DFT (r2SCAN) predicts that intermetallic Y4RhAl12 (Im-3m) has a shear modulus of 70.1 GPa, a Young's modulus of 167 GPa, a Poisson ratio of 0.19, a density of 4.08 g/cm³, a hydrostatic bulk modulus of 90.3 GPa and a universal anisotropy index of 0.01.

DFT (r2SCAN) predicts that ThAl2 (P6/mmm) has a shear modulus of 64.1 GPa, a Young's modulus of 156 GPa, a Poisson ratio of 0.21, a density of 6.75 g/cm³, a hydrostatic bulk modulus of 88.9 GPa and a universal anisotropy index of 0.60. As measured, it has a density of 6.84 g/cm³ (AlB2 type, powder, experimental density).

DFT (r2SCAN) gives the lanthanum platinum copper silicide La2Pt3CuSi4 (P-4m2) a shear modulus of 64.8 GPa, a Young's modulus of 169 GPa, a Poisson ratio of 0.30, a density of 9.55 g/cm³, a hydrostatic bulk modulus of 144 GPa and a universal anisotropy index of 0.37.

DFT (r2SCAN) gives the magnesium cadmium sulfide MgCd2S3 (Cmc2_1) a shear modulus of 18.1 GPa, a Young's modulus of 49.4 GPa, a Poisson ratio of 0.36, a density of 3.91 g/cm³, a hydrostatic bulk modulus of 60.0 GPa and a universal anisotropy index of 0.12.

DFT (r2SCAN) predicts that intermetallic SrPtGa3 (I4mm) has a shear modulus of 33.2 GPa, a Young's modulus of 87.2 GPa, a Poisson ratio of 0.31, a density of 7.99 g/cm³, a hydrostatic bulk modulus of 76.3 GPa and a universal anisotropy index of 0.27.

DFT (r2SCAN) gives GaZr4N3 (P63/mmc) a shear modulus of 120 GPa, a Young's modulus of 298 GPa, a Poisson ratio of 0.24, a density of 7.03 g/cm³, a hydrostatic bulk modulus of 194 GPa and a universal anisotropy index of 0.07.

r2SCAN+rVV10 gives La3Te4 (I-43d) a shear modulus of 25.2 GPa, a Young's modulus of 65.8 GPa, a Poisson ratio of 0.31, a density of 6.84 g/cm³, a hydrostatic bulk modulus of 57.2 GPa and a universal anisotropy index of 0.12. Experiment gives it a bulk modulus of 50 GPa (experimental value quoted in Table 1).

DFT (r2SCAN) gives the cobalt scandium chloride CoSc7Cl12 (R-3) a shear modulus of 20.0 GPa, a Young's modulus of 48.8 GPa, a Poisson ratio of 0.22, a density of 2.84 g/cm³, a hydrostatic bulk modulus of 28.8 GPa and a universal anisotropy index of 0.31.

DFT (r2SCAN) predicts that magnesium ultraphosphate (MgP4O11) (P2_1/c) has a shear modulus of 28.1 GPa, a Young's modulus of 70.1 GPa, a Poisson ratio of 0.25, a density of 2.58 g/cm³, a hydrostatic bulk modulus of 42.0 GPa and a universal anisotropy index of 1.4.

DFT (r2SCAN) gives Sc4SnO (C2/c) a shear modulus of 42.1 GPa, a Young's modulus of 108 GPa, a Poisson ratio of 0.28, a density of 4.49 g/cm³, a hydrostatic bulk modulus of 78.0 GPa and a universal anisotropy index of 1.1.

DFT (r2SCAN) predicts that the yttrium ruthenium germanide Y3Ru2Ge (P4/mmm) has a shear modulus of 45.2 GPa, a Young's modulus of 118 GPa, a Poisson ratio of 0.31, a density of 7.30 g/cm³, a hydrostatic bulk modulus of 104 GPa and a universal anisotropy index of 0.04.

DFT (r2SCAN) predicts that the ruthenium aluminum silicide Ru3Al2Si3 (P-1) has a shear modulus of 120 GPa, a Young's modulus of 299 GPa, a Poisson ratio of 0.25, a density of 6.58 g/cm³, a hydrostatic bulk modulus of 198 GPa and a universal anisotropy index of 0.11.